r2SCAN gives Ni3IrZr2Si4 (P-4m2) (+0.5% biaxial strain in the (001) plane) a D(E) averaged from about 0.2 eV below to about 0.2 eV above E_F of 0.346 states/eV per atom.

HISS gives Al2Pd5U (I4/mmm) a calculated band gap of 0.00 eV.

In the lab, unstrained C6Cl4O2 (P21/c) shows a volume of 16.71 Å³/atom (123 K, diffraction). rVV10 gives chloranil (C6Cl4O2) (+4.5% biaxial strain in the (001) plane) a V/N of 17.0 Å3/atom.

LDA predicts that TiCr2Ag2Se6 (P-31m) has a D(E) averaged from about 0.4 eV below to about 0.4 eV above E_F of 0.313 states/eV per atom, a spin polarisation in the vicinity of the Fermi level of 19.65 % and a largest local magnetic moment (spin contribution) of 2.642 μB.